DFT results

InBAl2As4 (#6), -2.4% axial strain along [100] at fixed cross-section
functional: LDA
remark: doubtful
directionally averaged hole effective mass (harmonic mean): 0.178 mₑ

In2Ga2AlP5 (C2), C2 order
functional: GGA-PBEsol
remark: doubtful: it relaxed to a cell whose proportions differ from the given one's by over 8%
directionally averaged hole effective mass (harmonic mean): 0.213 mₑ
ΔE vs. Imm2 order: -0.586 meV per atom

ScGaP2O8 (#81), (001) biaxial strain, ε = +2%
functional: GGA-PBE
remark: doubtful
directionally averaged hole effective mass (harmonic mean): 5.046 mₑ

Al2SeS, atomically thin sheet
functional: GGA-PBE
remark: doubtful
directionally averaged hole effective mass (harmonic mean): 2.998 mₑ

Ga2S3 (#167)
functional: GGA-PBEsol
directionally averaged hole effective mass (harmonic mean): 0.550 mₑ

PbTi2GeO6 (P4mm)
functional: LAK
directionally averaged hole effective mass (harmonic mean): 0.771 mₑ

Pb2ZrHfO6 (#99)
functional: LDA
directionally averaged hole effective mass (harmonic mean): 0.561 mₑ

MgZnO2 (#31)
functional: r²SCAN
remark: doubtful
directionally averaged hole effective mass (harmonic mean): 0.950 mₑ

Cd2ZnS3 (Imm2)
functional: r2SCAN+rVV10
directionally averaged hole effective mass (harmonic mean): 0.370 mₑ

ScInN2 (P2/m)
functional: GGA-PBEsol
directionally averaged hole effective mass (harmonic mean): 0.491 mₑ

SnSiO4 (#3)
functional: GGA-PBE
directionally averaged hole effective mass (harmonic mean): 5.659 mₑ

CSi9 (I-4)
functional: revPBE
directionally averaged hole effective mass (harmonic mean): 0.347 mₑ

NiPS3 (#12), (001) biaxial strain, ε = +0.5%
functional: r²SCAN
directionally averaged hole effective mass (harmonic mean): 1.028 mₑ
maximum site-projected spin moment: 1.363 μB
observed: unstrained NiPS3 (monoclinic layered honeycomb, C2/m): ordered moment = 1.05 μB (for Ni, quoted from earlier experiment)

Sc2GaN3 (#12), uniaxial strain ∥ [100]: -3%
functional: GLLB-SC
directionally averaged hole effective mass (harmonic mean): 0.632 mₑ

InGa3AlP5 (Cm), on the lattice of InGa3AlAs5
functional: r2SCAN+rVV10
directionally averaged hole effective mass (harmonic mean): 0.188 mₑ

Na2BiSbO6 (#146), (0001) biaxial strain, ε = -1%
functional: PBE+D3(BJ)
remark: doubtful
directionally averaged hole effective mass (harmonic mean): 6.107 mₑ

LuScTa2O8 (#3), (001) biaxial strain, ε = -0.75%
functional: GGA-PBEsol
remark: doubtful
directionally averaged hole effective mass (harmonic mean): 3.123 mₑ

Mg2Cd4Se3Te3 (P3m1), -1.6% uniaxial strain along [11-20]
functional: r²SCAN
remark: doubtful: the differences between the cells may be largely numerical noise or rounding
directionally averaged hole effective mass (harmonic mean): 0.336 mₑ

In2BrI (Cm), +2% biaxial strain in the (001) plane, other dimensions held
functional: LDA
remark: doubtful
directionally averaged hole effective mass (harmonic mean): 0.223 mₑ

Li7TaO6 (#146), (0001) in-plane biaxial strain of +1.5%, no out-of-plane cell relaxation
functional: r²SCAN
directionally averaged hole effective mass (harmonic mean): 1.224 mₑ

MoO3, atomically thin sheet, strained +1.5% along both in-plane axes
functional: LDA
directionally averaged hole effective mass (harmonic mean): 1.212 mₑ

TiSi2O6 (C222)
functional: AM05
directionally averaged hole effective mass (harmonic mean): 2.132 mₑ

CuBiSCl2 (#63)
functional: r²SCAN
remark: doubtful
directionally averaged hole effective mass (harmonic mean): 1.161 mₑ

Mg5Sn2O7 (#12)
functional: PBE+D3(BJ)
remark: doubtful
directionally averaged hole effective mass (harmonic mean): 1.355 mₑ

cubic AlSb, lattice fixed to that of GaSb
functional: GGA-PBE
directionally averaged hole effective mass (harmonic mean): 0.167 mₑ
observed: unstrained AlSb (zincblende, F-43m): hole mass = 0.4 m_e (300 K)

ZnPbO2 (#99), uniaxial strain ∥ [100]: -2%
functional: rev-vdW-DF2
remark: doubtful
directionally averaged hole effective mass (harmonic mean): 0.711 mₑ

Sn3V2O8, atomically thin sheet
functional: revPBE
directionally averaged hole effective mass (harmonic mean): 1.540 mₑ

CaFCl (#194), uniaxial strain ∥ [1-100]: +1.5%
functional: GGA-PBE
directionally averaged hole effective mass (harmonic mean): 1.407 mₑ
strain-induced change in total energy: 0.478 meV per atom
applied uniaxial stress (σ > 0 for tension): 0.528 GPa

Ba2CdHgS4 (#31)
functional: GGA-PBEsol
directionally averaged hole effective mass (harmonic mean): 0.692 mₑ

WMoS4 (#187), (0001) biaxial strain, ε = -2.4%
functional: vdW-DF
directionally averaged hole effective mass (harmonic mean): 0.978 mₑ
strain-induced change in total energy: 18.73 meV per atom
half-trace of the in-plane stress tensor (compression negative): -6.553 GPa

MgSn2ZnO4 (#6)
functional: GGA-PBEsol
directionally averaged hole effective mass (harmonic mean): 0.641 mₑ

BaPbTi2O6 (#38), uniaxial strain ∥ [001]: +1.6%
functional: GGA-PBEsol
remark: doubtful
directionally averaged hole effective mass (harmonic mean): 1.267 mₑ